r²SCAN+rVV10 predicts that TlSbO3 (space group P63mc) has a volume per atom of 18.1 Å³/atom. As measured, TlSbO3 (P6322) has a volume of 17.40 Å³/atom (diffraction).